Calculated properties

PET-MAD-S 1.6 (machine-learned potential) run on GaIr (#62) finished: enthalpy of formation = -0.35 eV per atom [lab value: GaIr (Pm-3m): formation enthalpy = -86.6 kJ/mol (give or take 0.019, by direct synthesis calorimetry)]
rVV10 run on C16H4Cl4N4 (#2) finished: enthalpy of formation = 0.03 eV per atom
optB86b-vdW run on Ti2Hf2N (#65) (remark: doubtful: it includes the strain energy of another functional's geometry) finished: enthalpy of formation = -0.81 eV per atom
RPA@PBEsol run on PbCoNi2 (#216) (remark: doubtful: it includes the strain energy of another functional's geometry) finished: enthalpy of formation = 0.27 eV per atom
MACE-MPA-0 (machine-learned potential) run on ScSi (#62) finished: enthalpy of formation = -0.82 eV per atom
AM05 run on Ga2CdAsPO7 (#146) (remark: doubtful: it includes the strain energy of another functional's geometry) finished: enthalpy of formation = -1.41 eV per atom
RPA@r2SCAN run on Ti2HfN (#65) finished: enthalpy of formation = -1.00 eV per atom
RPA@PBEsol run on Mn2RuV (#123) (remark: not the ground state; doubtful: it includes the strain energy of another functional's geometry) finished: enthalpy of formation = 0.00 eV per atom